Compound	Space group	System	Functional	Calculated band gap [eV]	expt.
orthorhombic PtSnO4	Cmmm	-	HSE06	1.4	-
SnZrI4Cl2	P-1	-	HSE06	1.9	-
CdHgSTe	Pmm2	+1.6% biaxial strain in the (001) plane	PBEsol	0.0	-
tetragonal NbHf3CN2	I4mm	-	r2SCAN+rVV10	0.0	-
trigonal Th2NAsO	P3m1	+1.5% biaxial strain in the (0001) plane, other dimensions held	HSE06	1.6	-
argutite (germania)	-	-1% biaxial strain in the (110) plane	HSE06	4.0	unstrained GeO2 (rutile, P42/mnm): band gap = 4.6 eV (single crystal, spectroscopic ellipsometry)
tetragonal CdLiRbS2	I-4m2	-	PBEsol+D3(BJ)	1.9	-
cubic NbO (niobium monoxide)	Pm-3m	+1% uniaxial strain along [111], other dimensions held	PBEsol+DMFT	0.0	unstrained NbO (Pm-3m): band gap = 0 eV (a metal, no gap)